Calculated properties

## AlBN2 in P3m1
PBE results
average volume per atom: 8.3 Å³/atom

## wurtzite BeTe
PBEsol results
average volume per atom: 22.1 Å³/atom

## TiRu2Ta in P4/mmm, #123
PBEsol results
average volume per atom: 14.8 Å³/atom

## InI in Cmcm, #63, at 4 GPa
PET-OMAD-S (machine-learned potential) results
average volume per atom: 30.0 Å³/atom
experimental value: InI (Cmcm) at ambient pressure: volume 37.20 Å³/atom (diffraction)

## CaCu5 in P6/mmm, #191
PET-OMAD-S (machine-learned potential) results
average volume per atom: 14.5 Å³/atom

## ZrWN in P3m1
LDA results
average volume per atom: 13.5 Å³/atom

## ZnCdSe2 in P-4m2, #115
LDA results
average volume per atom: 24.2 Å³/atom

## AlB2-type YB2, +2% uniaxial strain along [11-20]
r2SCAN results
average volume per atom: 12.3 Å³/atom
experimental value: unstrained YB2 (P6/mmm): volume 12.12 Å³/atom (diffraction)

## B2 MgAg in Pm-3m, #221, +4.5% biaxial strain in the (001) plane
LDA results
remark: doubtful: the k-mesh, or the interpolation on it, may be too coarse
average volume per atom: 17.7 Å³/atom
experimental value: unstrained MgAg (Pm-3m): volume 17.64 Å³/atom (diffraction)

## 3C-SiC in F-43m, #216, +1.5% biaxial strain in the (110) plane
GFN1-xTB (tight binding) results
average volume per atom: 11.5 Å³/atom
experimental value: unstrained SiC (F-43m): volume 10.35 Å³/atom (diffraction)

## W2Ge3 in I4/mmm, #139
PBEsol results
average volume per atom: 15.0 Å³/atom

## CaSi2 in I4/mmm, #139
PBEsol results
average volume per atom: 22.3 Å³/atom
experimental value: CaSi2 (P-3m1): volume 22.25 Å³/atom (diffraction)

## IrSe2 in P42/mnm
SevenNet-0 (machine-learned potential) results
average volume per atom: 20.8 Å³/atom
experimental value: IrSe2 (Pnma): volume 19.35 Å³/atom (diffraction)

## fluorite-type CoSi2
AM05 results
average volume per atom: 12.4 Å³/atom
experimental value: volume 12.87 Å³/atom (diffraction)

## beta-tin Si
rSCAN results
average volume per atom: 15.2 Å³/atom
experimental value: Si (Fd-3m): volume 20.02 Å³/atom (diffraction)

## SiO2 in I41/amd
PET-MAD-S 1.6 (machine-learned potential) results
average volume per atom: 8.5 Å³/atom
experimental value: SiO2 (P3221): volume 12.56 Å³/atom (298 K, diffraction)